Calculated properties

HfZr₂TiO₈ (C222, No. 21), under biaxial strain of -1.5% in the (010) plane | evGW@r²SCAN | calculated band gap: 6.14 eV
W₃NbAl₂N₂ (P3m1, No. 156) | r2SCAN | calculated band gap: 0.00 eV
Zr₂MnSi₂ (C2/m, No. 12) | PBEsol | density of states within about 0.2 eV of the Fermi level: 0.788 states/eV per atom | shear modulus (Hill average): 92.51 GPa | Young's modulus (Hill average): 234.2 GPa | Poisson's ratio (Hill average): 0.266 | longitudinal speed of sound in a polycrystal: 6.879 km/s | transverse speed of sound in a polycrystal: 3.886 km/s
Ca₄Ir₄Si₃Ge (R3, No. 146) | MACE-MPA-0 (machine-learned potential) (remark: without LO-TO splitting) | highest zone-center phonon frequency: 405 cm⁻¹
B₃Al₅As₃Bi₅ (R3m, No. 160), in the B₃Al₅As₃Sb₅ lattice | PBEsol | density of states within about 0.4 eV of the Fermi level: 0.168 states/eV per atom
In2BSbAs2 (Imm2) | HSE06 | density of states within about 0.2 eV of the Fermi level: 0.046 states/eV per atom
stannite-type copper zinc germanium sulfide | PET-OMat-S (machine-learned potential) | volume: 19.0 Å³ per atom
Sc₄In₃Ge (Pmm2, No. 25) | PBEsol | volume: 22.1 Å³ per atom
ZrTaC₂ (P3̄m1, No. 164) | vdW-DF-cx | density of states within about 0.4 eV of the Fermi level: 0.256 states/eV per atom
C₈H₄N₂S₂ (P2₁/c, No. 14), at 4.5 GPa | HSE06+D3 | volume: 9.8 Å³ per atom [measured: C8H4N2S2 (P21/c) at ambient pressure: volume = 11.69 Å³/atom (153 K, diffraction)]
wolframite-type NiMoO4 (P2/c), -0.8% uniaxial strain along [010] | HSE06 | calculated band gap: 3.07 eV [measured: unstrained NiMoO4 (P2/c): band gap = 1.7 eV (polycrystal, 295 K, optical reflectance edge)]
Li₅NI₂ (Immm, No. 71) | HSE06 (remark: doubtful) | mean electron effective mass: 0.32 electron masses
V₃Cr₂ (I4/mmm, No. 139) | r²SCAN+rVV10 (remark: doubtful: it includes the strain energy of another functional's geometry) | formation energy: 0.03 eV per atom
Cs₂KVBr₆ (Fm3̄m, No. 225), in the Cs₂KVCl₆ lattice | MS2 | spin polarisation near the Fermi level: 100 % | largest spin moment on one atom: 1.886 μB
Fe₂AsCl (R3m, No. 160) | MACE-MPA-0 (machine-learned potential) | shear modulus (Hill average): 26.69 GPa | Young's modulus (Hill average): 69.19 GPa | elastic constant C11: 71.78 GPa | elastic constant C12: 32.59 GPa | elastic constant C13: 39.96 GPa | elastic constant C33: 188.2 GPa
Bi2Al3P3S3 (Pmm2), on the lattice of In2Al3P3S3 | N12 | density of states within about 0.4 eV of the Fermi level: 0.190 states/eV per atom
lanthanum yttrium oxide (R3̄, No. 148), at 9 GPa | WC | calculated smallest direct gap: 4.344 eV
EuMg₂Ag₄ (I4/mmm, No. 139) | BEEF-vdW | reflectance at 589 nm: 74.42 % | refractive index at 589 nm: 1.222 | extinction coefficient at 589 nm: 3.764 | refractive index at 193 nm: 0.866 | extinction coefficient at 193 nm: 1.361
Be2CdSe3 (Cc) | PET-OMAD-S+D3(BJ) (machine-learned potential) | bulk modulus: 70 GPa
YMnPdGe2 (I-4m2) | LDA | net magnetic moment: 0.61 μB per atom
WNb₃S₇Te (Pm, No. 6) | vdW-DF-C09 | calculated band gap: 0.00 eV
TiMnFe2Ir2Al2 (P-4m2) | SevenNet-l3i5 (machine-learned potential) (remark: without LO-TO splitting) | highest zone-center phonon frequency: 359 cm⁻¹
Nb₅CN₄ (R3̄m, No. 166), at 15 GPa | HSE06 | calculated band gap: 0.00 eV
Mo₄N₃ (I4/mmm, No. 139) | SevenNet-0 (machine-learned potential) | volume: 11.3 Å³ per atom